{"compound": "rutile MgF2", "method": "r2SCAN+D4", "cell volume per atom [A^3/atom]": 10.8, "experimental value": "volume = 10.88 Å³/atom (diffraction)"}
{"compound": "TiTeSe4O12", "space_group": "P-1", "method": "PBE0-1/3", "median photon energy hν for optical transitions [eV]": 9.162}
{"compound": "Ni2CuSb", "system": "(110) film, about 10 Å thick, with Zn for the outermost Cu", "method": "hybrid DFT (HSE06)", "N(E) within ~0.2 eV of E_F [states/eV per atom]": 0.361}
{"compound": "Al1 Ca2 Si1", "space_group": "Amm2, no. 38", "method": "DFT-PBEsol", "bulk modulus B [GPa]": 47}